Computed values

Calculations on trigonal CdGeSb₂Te₅ (P3m1) (+2% equibiaxial strain in (0001)) with rev-vdW-DF2 yield a (0001) out-of-plane strain of -2.268 %. Calculations on tetragonal potassium tetrachloropalladate (P4/mmm) ((100) plane strained biaxially by +3.6%, remaining dimensions unchanged) with GGA-PBEsol (remark: doubtful) yield a direction-averaged hole mass m_h (harmonic mean) of 5.857 m₀. Calculations on monoclinic ordered CrHf₀.₅Ti₀.₅N₂ (P2/m) (+2.4% shear, axes [100] and [010]) with GGA-PBEsol (remark: doubtful) yield a density of electronic states g(E) within roughly 0.2 eV on either side of the Fermi level of 0.253 states/eV per atom, a spin polarisation near the Fermi level of -62.40 % and a maximum site-projected spin moment of 2.520 μB. With GGA-PBEsol, we obtain for rhombohedral Bi₃Sb₅ (R3m) a calculated band gap of 0.00 eV. Calculations on Ga5P2As2Sb (I-4m2) (+3.6% biaxial strain in the (001) plane, other dimensions held) with GGA-PBEsol (remark: doubtful: the gap is so narrow that the bands may be crossed or inverted) yield a calculated band gap of 0.09 eV. Calculations on trigonal ordered Ga₀.₅In₀.₅N (P3m1) (at 0.5 gigapascals) with GW (G₀W₀@PBE) yield a calculated lowest direct bandgap of 0.763 eV. When Ga0.5In0.5N (alloy, wurtzite, P63mc) is measured, the band gap is 1.75 eV (film, 295 K, optical absorption). Calculations on trigonal Cd₂ZnTe₃ (P3m1) (ordered, space group P3m1, 17% unlike pairs) with bond-order (force field) yield an energy per atom referenced to the P3m1-ordered phase with 33% unlike pairs of 1.408 meV atom⁻¹. With LDA, we obtain for a nanosheet of ScSbSeTe₂ (remark: doubtful) an IP of 5.14 eV. Calculations on rock-salt ScN (Fm-3m) (-1.5% biaxial strain in the (001) plane) with GGA-PBE yield a mean atomic volume of 11.2 Å³/atom. Measurements on unstrained ScN (Fm-3m) find a volume of 10.94 Å³/atom (diffraction). With r²SCAN, we obtain for orthorhombic Ta₂NbWO₈ (Imm2) a calculated band gap of 0.00 eV. Calculations on wurtzite GaN (P63mc) with revPBE+D3 yield a lowest zone-centre optic mode frequency (negative when imaginary) of 129.8 cm⁻¹. Calculations on tetragonal Ni₃Al₅ (P4/mmm) (+2% equibiaxial strain in (001)) with GGA-PBEsol (remark: doubtful: the k-mesh, or the interpolation on it, may be too coarse) yield a density of electronic states g(E) within roughly 0.2 eV on either side of the Fermi level of 0.286 states/eV per atom.